Formula	Symmetry	Case	Theory	Remark	Result	measured
Ca2SnO4	Imma	-	DFT-HSE06	-	calculated energy band gap 3.7 eV	Ca2SnO4 (Pbam): band gap 5.05 eV
PbSi9	Imm2, no. 44	-	GFN1-xTB (tight binding)	-	N(E) within ~0.2 eV of EF 0.105 states/eV per atom	-
Ca5B3O9F	Cm, no. 8	P = 4 GPa	DFT-PBEsol	without LO-TO splitting	highest phonon wavenumber at q = 0 (without LO–TO splitting) 1353 cm⁻¹	-
RbCl2	I4/mmm, no. 139	-	DFT-HSE06	-	calculated energy band gap 4.2 eV	-
Sb2ScAlO6	R3m, no. 160	-	DFT-r2SCAN	-	ΔHf -2.4 eV atom⁻¹	-
MoSbF6	R-3, no. 148	-	PBEsol0	doubtful: it relaxed to a cell whose proportions differ from the given one's by over 8%	volume per atom 17 Å³/atom	-
MnGa	Cmcm	+2.4% shear strain between [100] and [010]	PBEsol+DMFT	-	calculated energy band gap 0.0 eV	-
BaPbTi2O6	P4mm, no. 99	-	DD-RSH-CAM+SOC	-	calculated min. direct gap 4.463 eV	-
RbYS2	P-3m1, no. 164	-	DFT-r2SCAN	-	calculated energy band gap 2.9 eV	RbYS2 (R-3m): band gap 4.04 eV (doped, band edge in photoluminescence excitation)
Sc4Ga2N	I4/mmm	on the lattice of Y4Ga2N	vdW-DF2	-	N(E) within ~0.2 eV of EF 0.722 states/eV per atom	-
LaN2	I4/mmm, no. 139	-	DFT-r2SCAN	-	volume per atom 14 Å³/atom	-
BaCaZnBiAs	Cmc2_1, no. 36	-	DFT-HSE06	doubtful: it includes the strain energy of another functional's geometry	ΔH_mix relative to BaCaZnBi2 (Cmc21) and BaCaZnAs2 (Cmc21) 23.1 meV atom⁻¹	-
BaSr2Pb3S6	C2/m, no. 12	in the unit cell of BaCa2Pb3S6	DFT-HSE06	-	calculated min. direct gap 2.450 eV	-
Ca4MgTe4S	Immm	-	DFT (LDA)	-	volume per atom 28 Å³/atom	-
Hg3Be3Se4Te2	P3m1, no. 156	-	TM	-	ΔHf -0.2 eV atom⁻¹	-
Ga4AlP4Sb	Imm2, no. 44	-3% isotropic strain within the (001) plane	DFT-PBEsol	-	lowest zone-center optical phonon frequency (negative if imaginary) 51.21 cm⁻¹	-
Ti3Pt3GeSi2	Imm2, no. 44	-	PET-OMat-S (machine-learned potential)	without LO-TO splitting	highest phonon wavenumber at q = 0 (without LO–TO splitting) 349 cm⁻¹	-
TiIrPtAu	Pmmm, no. 47	in the unit cell of TiIrPtNi	DFT-r2SCAN	-	N(E) within ~0.2 eV of EF 0.322 states/eV per atom; average Fermi velocity 3.435 10⁵ m/s	-
SrCuP	P6_3/mmc, no. 194	-	optB88-vdW	-	volume per atom 21 Å³/atom	-
Ca2CdO3	P-3m1	on the lattice of Ca2MgO3	DD-RSH-CAM	-	calculated energy band gap 5.8 eV	-
LaYRhPd	Amm2, no. 38	-	DFT-HSE06	-	N(E) within ~0.2 eV of EF 0.543 states/eV per atom; average Fermi velocity 4.806 10⁵ m/s	-
NaLi3Cl4	Imm2	-	DFT-r2SCAN	-	directional harmonic mean hole mass ⟨1/mh*⟩⁻¹ 1.242 mₑ; largest normal-mode wavenumber at the simulation cell's Brillouin-zone center 392.3 cm⁻¹	-
MgZnCdO3	P1, no. 1	-	DFT-r2SCAN	-	crystal density 5.277 g cm⁻³; mean nearest-neighbor separation 2.002 angstrom; length of lattice vector a 5.727 angstrom; b-axis length 5.768 angstrom; cell length c 5.799 angstrom; average distance from Zn to its 4 nearest neighbors 1.983 angstrom	-
MgZrIrGa	F-43m, no. 216	-	DFT (LDA)	-	directional harmonic mean hole mass ⟨1/mh*⟩⁻¹ 0.534 mₑ	-
MgY2ScO	P4/mmm	-	SevenNet-0 (machine-learned potential)	-	ΔHf -1.3 eV atom⁻¹	-
Zr2S3Te	P3m1	+1% biaxial strain in the (0001) plane	r2SCAN+rVV10	-	lowest zone-center optical phonon frequency (negative if imaginary) 26.00 cm⁻¹	-
MgAl2Se3S	Cm, no. 8	-	DFT (LDA)	doubtful	directional harmonic mean hole mass ⟨1/mh*⟩⁻¹ 0.787 mₑ	-
RbCdIrBr4Cl2	C2, no. 5	+3.6% (100) biaxial strain, out-of-plane dimension fixed	DFT-PBEsol	-	lowest zone-center optical phonon frequency (negative if imaginary) 33.87 cm⁻¹; mean electronic dielectric constant ε∞ 3.446; directionally averaged long-wavelength refractive index 1.857	-
ZrW2Si2	P4/mbm	-	DFT-PBEsol	-	lowest zone-center optical phonon frequency (negative if imaginary) 33.10 cm⁻¹	-
ScCuSeTe	R-3m, no. 166	-	DFT-PBEsol	-	volume per atom 23 Å³/atom	-
Heusler TiCo2Al	-	under uniaxial strain of +2% in the [110] direction	DFT-r2SCAN	-	lowest zone-center optical phonon frequency (negative if imaginary) 223.8 cm⁻¹	-
Fr2Ga2P2O	C2/m, no. 12	-	DFT-PBEsol	-	vt (polycrystal) 1.875 km/s; θD from elastic constants 210.9 K	-